orthorhombic Ag2O4S (Fddd, orthorhombic) by B3LYP -> calculated smallest direct band-gap energy Eg,dir 3.50 eV
Sb5O7I (P21/c), on the r2SCAN+rVV10 structure by CAM-B3LYP -> calculated E_gap 6.37 eV; vs experimental value: optical gap = 3.3 eV (2MC, single crystal, 298 K, optical absorption edge)
tetragonal Mn3O8Ta2 (I41/a, tetragonal) by optB88-vdW -> a-axis lattice constant 11.271 Å, lattice parameter c 9.828 Å; vs experimental value: a = 11.213, c = 9.772 Å (tetragonal anion-deficient fluorite-related, single crystal, 100 K, single-crystal XRD)
rhombohedral Al2Li3 (R-3m, rhombohedral) by RPBE -> average volume per atom 16.7 Å³/atom
hexagonal Sn3Y5 (P63/mcm, hexagonal) by PBE0 -> formation energy -0.88 eV per atom; vs experimental value: formation enthalpy = -582.4 kJ/mol (calorimetry)
tetragonal Cs2Hg6S7 (P42nm, tetragonal), after r2SCAN+rVV10 structural relaxation by PBE0 -> calculated E_gap 2.16 eV; vs experimental value: band gap = 1.64 eV (direct)
B1 LaSb by BEEF-vdW -> average volume per atom 35.7 Å³/atom; vs experimental value: volume = 34.35 Å³/atom (diffraction)
CdCl2-type I2Ni by MS2 -> a-axis lattice constant 3.926 Å, lattice parameter c 20.890 Å; vs experimental value: a = 3.892 Å (CdCl2 type)
monoclinic Ba2CuO6Te (C2/m, monoclinic) by rVV10 -> formation energy -1.95 eV per atom
C14 LaOs2 by revTPSS -> site-resolved spin magnetic moment of Os 0.00 μB
C16 NiZr2 by r²SCAN+D4 -> a-axis lattice constant 6.463 Å, lattice parameter c 5.230 Å; vs experimental value: a = 6.509, c = 5.259 Å (303 K, powder XRD)
triclinic CuO4W (P-1, triclinic), at the r2SCAN geometry by PBEsol with its own U and V -> site-resolved spin magnetic moment of Cu 0.76 μB; vs experimental value: ordered moment = 0.67 μB (triclinic cuproscheelite, for Cu)
orthorhombic BCr by DFT-PBEsol -> site-resolved spin magnetic moment of Cr 0.00 μB
monoclinic O4SeSr (P21/c, monoclinic) by r²SCAN+D3 -> average volume per atom 14.3 Å³/atom; vs experimental value: volume = 14.52 Å³/atom (diffraction)
tetragonal GdO4V (I41/amd, tetragonal) by DFT-r2SCAN -> cohesive energy (Ec) 6.59 eV per atom
B2 HfRu (Pm-3m, cubic) by r²SCAN-L -> net spin moment 0.00 μB/atom
hexagonal AgGeYb (P-62m, hexagonal) by HSE06+D3 -> bulk modulus B 76 GPa
CrNaO6Si2 pyroxene by DFT-PBE -> calculated smallest direct band-gap energy Eg,dir 2.11 eV
monoclinic GeIn2Na2Se6 (Cc, monoclinic) by r²SCAN+rVV10 -> a-axis lattice constant 12.725 Å, lattice parameter b 8.096 Å, lattice parameter c 12.822 Å, β angle 108.90 deg
CrSi (P213) by DFT-r2SCAN -> formation energy -0.17 eV per atom; vs experimental value: formation enthalpy = -60.41 kJ/mol (298.15 K)
matlockite-type BrFPb by r²SCAN0 -> a-axis lattice constant 4.167 Å, lattice parameter c 7.719 Å; vs experimental value: a = 4.18, c = 7.59 Å
YNiAl (P-62m) by r²SCAN+D4 -> a-axis lattice constant 6.997 Å, lattice parameter c 3.800 Å; vs experimental value: a = 7.039 Å (single crystal, single-crystal X-ray diffraction)
alpha-CoI2 (P-3m1) by DFT-PBE -> site-resolved spin magnetic moment of Co 1.23 μB
hcp Tc (P63/mmc) by optB88-vdW -> a-axis lattice constant 2.756 Å, lattice parameter c 4.401 Å; vs experimental value: a = 2.735, c = 4.388 Å (hcp, 99Tc isotope)